Simulation summary

When SO2 (Aea2) is measured, a = 6.07, b = 5.94, c = 6.14 Å (143 K, diffraction, on the paper's own axes). When SO2 (phase not stated) at ambient pressure is measured, the density is 1.928 g/cm³ (82 K). At the HSE06+D3 level, orthorhombic SO2 (Aea2) (at 1 GPa) shows a unit-cell parameter a of 5.921 Å, a b lattice parameter of 5.781 Å, a lattice constant c of 5.999 Å, a mass per unit volume of 2.072 g/cm^3, a mean nearest-neighbour distance of 1.423 Å and a shortest S nearest-neighbour distance of 1.423 Å.
At the HSE06 level, tetragonal KNaMg2P2 (P4mm) shows a computed minimum vertical band gap of 2.229 eV.
At the HISS level, orthorhombic AgHSe (Aem2) shows a computed minimum vertical band gap of 2.724 eV.
At the r²SCAN+rVV10 level, triclinic NTe2O (P-1) shows a computed band gap Eg of 0.00 eV.
According to HSE06, orthorhombic Ba3La (Pmm2) has an atomic volume of 56.7 Å3/atom.
According to EAM (force field), MgTiPt6 (P4/mmm) has a C44 of 57.30 GPa, a VRH Poisson's ratio of 0.398, a polycrystalline longitudinal elastic wave velocity vl of 3.992 km/s, a polycrystalline shear wave velocity of 1.644 km/s and an elastic Debye temperature θD of 221.8 K.
According to PET-OMAD-S (machine-learned potential), tetragonal YPt2Ag (I4/mmm) (remark: without LO-TO splitting) has a highest-frequency Γ mode without LO–TO splitting of 193 cm-1.
At the WC level, trigonal HfZrInN (P-3m1) shows an electronic density of states near the Fermi level (within about 0.2 eV) of 0.384 states/eV per atom.
According to rVV10, β-KrF2 (P42/mnm) has an atomic volume of 19.7 Å3/atom.
At the MEAM (force field) level, monoclinic VNi (P21/m) (remark: without LO-TO splitting) shows a highest-frequency Γ mode without LO–TO splitting of 345 cm-1.
At the r²SCAN level, monoclinic Ba2Ag2S2Se (C2/m) shows an average electronic part of the relative permittivity of 6.036 and a zero-frequency electronic refractive index (directional average) of 2.457.
According to BLYP, tetragonal YAlO2S (P4mm) (on the lattice of BiAlO2S) has a lowest zone-center optical phonon frequency (negative if imaginary) of 158.0 cm-1.